First-principles data

Q: What does HSEsol give for BeTe (F-43m) (-0.8% biaxial strain in the (001) plane)?
A: The calculated smallest direct gap is 4.426 eV.
As measured, unstrained BeTe (F-43m) has a smallest direct gap of 4.1 eV (298 K).

Task: estimate the DFT (PBE) result for B2NP (P3m1) (at 1.5 GPa).
Answer: calculated smallest direct gap 1.111 eV

Task: estimate the DFT (PBE) result for zinc germanium dinitride (ZnGeN2) (#166) ((0001) biaxial strain, ε = +2.4%).
Answer: calculated smallest direct gap 0.978 eV
Experimentally, unstrained ZnGeN2 (Pna21) has a band gap of 3.4 eV (direct).

Task: estimate the HSE06@PBE result for ordered In0.75Al0.25As (#115).
Answer: calculated smallest direct gap 0.799 eV

Q: What does HSE06@PBE give for antifluorite Rb2Se (Fm-3m) (-1.5% biaxial strain in the (001) plane)?
A: The calculated smallest direct gap is 3.004 eV.

Task: estimate the GW (G0W0 from PBE) result for rock-salt strontium monotelluride (#225) (P = 2 GPa).
Answer: calculated smallest direct gap 3.428 eV
Measurements on SrTe (Fm-3m) at ambient pressure find a smallest direct gap of 3.6 eV (optical spectroscopy).

Q: What does PBEsol0 give for aluminium nitride (AlN) ([1-100] axis strained by +2.4%, remaining dimensions unchanged)?
A: The calculated smallest direct gap is 5.924 eV.
Measurements on unstrained AlN (adamantine, P63mc) find a band gap of 6.2 eV (300 K).

Q: What does hybrid DFT (HSE06) give for 2H delafossite copper indium oxide (P = 2 GPa)?
A: The calculated smallest direct gap is 2.720 eV.